Computed values

D019 MoCo3 (P63/mmc), -3% uniaxial strain along [1-100]; PBEsol; magnetization M: 0.18 μB/atom
RuPtNi3Al5 (P4mm); r2SCAN; computed band gap: 0.00 eV
V4S5Se2Te (P3m1); TASK; DOS near EF (about ±0.4 eV): 0.208 states/eV per atom; spin polarization around the Fermi energy: 44.89 %; maximum spin magnetic moment on a single atom: 1.349 Bohr magnetons
RbK2P (Pm-3m); PBEsol; DOS near EF (about ±0.4 eV): 0.467 states/eV per atom; highest Γ-point phonon frequency of the simulation cell: 231.8 cm⁻¹; ΔE relative to the Fm-3m configuration: 175.9 meV per atom
ScTiRu (Pmmm); r2SCAN; volumetric mass density: 6.270 g/cm^3; mean nearest-neighbour distance: 2.725 Å; cell parameter a: 4.456 Å; unit-cell parameter b: 4.476 Å; c-axis lattice parameter: 10.30 Å; mean radius of the first coordination shell around the titanium site: 2.903 Å
Pd6NiAl2 (Fmmm); r2SCAN; cell volume per atom: 14.0 Å³/atom
Sn3CdS2Se2 (R-3m); MACE-MPA-0 (machine-learned potential); elastic constant C44: 26.75 GPa; Poisson's ratio (Hill): 0.363; aggregate compressional wave velocity VP: 3.706 km/s; isotropic aggregate VS: 1.718 km/s; Debye temperature from elastic constants: 196.6 K
LiFeI4 (P2/m), AFM, alternating (100) planes; HSE03 (remark: doubtful: a label or description may not fit the structure that was computed); magnetization M: 0.00 μB/atom
FeNi5 (Cmmm), fixed FePd5 cell; PBEsol; magnetization M: 1.06 μB/atom
TaIr3Al2 (P4/mmm), at 10 GPa; TASK; DOS near EF (about ±0.2 eV): 0.231 states/eV per atom
MnSi (Pm-3m); optB88-vdW; bulk modulus B: 220 GPa; vs experimental value: MnSi (P213): bulk modulus = 167 GPa (X-ray diffraction in a diamond anvil cell)
Mg2ZnBN3 (I4/mmm); PET-OMAD-S (machine-learned potential); elastic constant C44: 35.04 GPa; Poisson's ratio (Hill): 0.307; aggregate compressional wave velocity VP: 7.197 km/s; isotropic aggregate VS: 3.797 km/s; Debye temperature from elastic constants: 577.6 K
CaCoNiGa2 (P4_2/mmc); PBEsol; bulk modulus B: 93 GPa
Ga6IrTeSe (P-62m); LDA (remark: doubtful: it includes the strain energy of another functional's geometry); ΔE relative to the P-62c configuration: 0.415 meV per atom
CePd2Zn3 (P6/mmm); LDA; DOS near EF (about ±0.2 eV): 1.799 states/eV per atom; spin polarization around the Fermi energy: 54.99 %; maximum spin magnetic moment on a single atom: 0.586 Bohr magnetons
ScVTa2O8 (P2), +3% biaxial strain parallel to (001); LAK; magnetization M: 0.17 μB/atom